Computed values

| formula | space group | case | expt. | functional | remark | result |
|---|---|---|---|---|---|---|
| Ni2In-type SrF2 | P63/mmc | - | SrF2 (Fm-3m): refractive index = 1.459 (at 300 nm) | HSE06+BSE | - | reflectance at 589 nm 5.777 %; real part of the complex refractive index at 589 nm 1.633; real part of the complex refractive index at 193 nm 1.956; extinction coefficient κ (λ = 193 nm) 0.000 |
| orthorhombic Mn₂MgNP | Cmcm | - | - | DFT (PBEsol) | - | enthalpy of formation -0.7 eV per atom |
| monoclinic Mg₃Cd₃S₂Te₄ | Pm | - | - | PET-OMat-S+D3(BJ) (machine-learned potential) | without LO-TO splitting | maximum zone-center phonon frequency (no LO-TO splitting) 360 cm^-1 |
| Ni4In3Sn2Sb | P3m1 | -2.4% biaxial strain in the (0001) plane | - | DFT (PBEsol) | - | N(E) within ~0.2 eV of EF 0.362 states/eV per atom; strain energy 10.22 meV/atom; mean in-plane normal stress in the tension-positive convention -3.757 GPa |
| Cu4In3Sn2Sb | P3m1 | - | - | SevenNet-l3i5 (machine-learned potential) | - | min. optical phonon freq. at Γ (imag. as negative) 35.03 cm^-1 |
| NbCu | P4/mmm | - | - | DFT (PBEsol) | - | cell volume per atom 14 Å³ per atom |
| hexagonal Mn₃Ge | - | - | ordered moment = 2.2 μB (hexagonal, breathing kagome, for Mn, 10 K, polarized neutron diffraction) | MS-PBEl | - | N(E) within ~0.2 eV of EF 0.636 states/eV per atom; degree of spin polarisation around EF -13.33 %; maximum site-projected spin moment 3.276 μB |
| tetragonal ordered Sc₀.₈In₀.₂N | I4/m | - | - | DFT-LDA | - | theoretical band gap Eg 0.9 eV |
| trigonal CaSbAsO₆ | P-31m | - | - | OFR2 | doubtful | hole conductivity effective mass (directional harmonic mean) 4.051 m₀ |
| orthorhombic PtPdCe₄N₄ | Cmmm | - | - | PET-OMat-S (machine-learned potential) | - | incompressibility 134 GPa |
| KPH | P1 | - | - | r2SCAN meta-GGA | - | shear modulus (VRH average) 5.06 GPa; aggregate Young's modulus Y (VRH) 13.48 GPa; νH 0.333; polycrystalline longitudinal elastic wave velocity vl 3.607 km s⁻¹; transverse sound velocity vt of the polycrystalline aggregate 1.805 km s⁻¹ |
| orthorhombic MoS₃ | Pnma | (001) in-plane biaxial strain of +1.2% | - | B3LYP | - | theoretical band gap Eg 1.9 eV |
| triclinic ordered Cu₂Zn₀.₅Cd₀.₅SiS₂Se₂ | P1 | +0.5% strain applied along the [010] axis | - | r2SCAN meta-GGA | - | distance from S to its farthest first-shell neighbor 2.542 Å; mean lateral strain ε_lat -0.147 % |
| tetragonal RuNb₈ | I4/mmm | - | - | r2SCAN meta-GGA | - | N(E) within ~0.2 eV of EF 0.961 states/eV per atom |
| Ba2TiPbO6 | P4/mmm | on the lattice of Ba2TiRuO6 | - | r2SCAN meta-GGA | - | average distance from each atom to its closest neighbor 2.112 Å; average of the 6 shortest interatomic distances from the Pb site 2.039 Å |
| triclinic SnZrHf₂S₈ | P1 | pressure: 0.5 GPa | - | rev-vdW-DF2 | doubtful | average electron effective mass 0.49 m₀ |